Calculated properties

With LAK, we obtain for the (010) monoclinic PdSeS surface (space group P2_1/c) (d_slab = 5.8 Å) an ionization energy of 5.35 eV.
Calculations on a sheet of 3R-WS2 (space group R3m) (2 layers) with DFT (r2SCAN) (remark: doubtful) yield an ionization energy of 5.38 eV. When WS2 (R3m) is measured, the ionisation energy is 5.74 eV (film, 1 layer).
Calculations on a sheet of monoclinic ordered WS0.25Se1.75 (space group Cm) (1L) with HSE06@PBE (remark: doubtful) yield an ionization energy of 5.19 eV.
With PBE+D3(BJ), we obtain for a sheet of monoclinic Mo3S4Se2 (space group Cm) (1L) (remark: doubtful) an ionization energy of 5.42 eV.
Calculations on the (11-20) rhombohedral PbCaS2 surface (space group R-3m) (d_slab = 6.1 Å) with DFT (PBE) yield an ionization energy of 3.80 eV.
With HSE06@PBE, we obtain for a sheet of monoclinic PbSeO3 (space group P2_1/m) (2L) an ionization energy of 6.75 eV.
With HSE06@PBE, we obtain for the (11-20) trigonal AlBNP surface (space group P3m1) (d_slab = 6.3 Å) an ionization energy of 5.78 eV.
With DFT (r2SCAN), we obtain for the (100) surface of KH2N (space group P42/ncm) (5.0 Å film) an ionization energy of 3.60 eV.
Calculations on the (11-20) rhombohedral CaCN2 surface (space group R-3m) (d_slab = 7.4 Å) with revPBE yield an ionization energy of 4.43 eV.
With DFT (PBE), we obtain for the (010) monoclinic ordered Cd0.75Zn0.25O surface (space group C2/m) (d_slab = 4.9 Å) an ionization energy of 4.92 eV.
Calculations on a sheet of BiSb3Te6 (space group Cm) (1 layer) with revPBE+D3(BJ) yield an ionization energy of 4.98 eV.
Calculations on the (11-20) surface plane of pilsenite (Bi4Te3) (d_slab = 8.9 Å) with DFT (PBEsol) yield an ionization energy of 4.18 eV.
Calculations on the (110) rock-salt MgSe surface (space group Fm-3m) (d_slab = 11.7 Å) with vdW-DF yield an ionization energy of 5.03 eV.
With HSEsol, we obtain for the (010) monoclinic ordered Al0.75In0.25P0.5Sb0.5 surface (space group Cm) (d_slab = 4.2 Å) an ionization energy of 5.90 eV.
With DFT (PBE), we obtain for a sheet of 2H-WSSe (space group P6_3mc) (1L) (remark: doubtful) an ionization energy of 5.00 eV.
Calculations on a sheet of MoSeTe (space group Cm) (2 layers) with hybrid DFT (HSE06) (remark: doubtful) yield an ionization energy of 4.50 eV.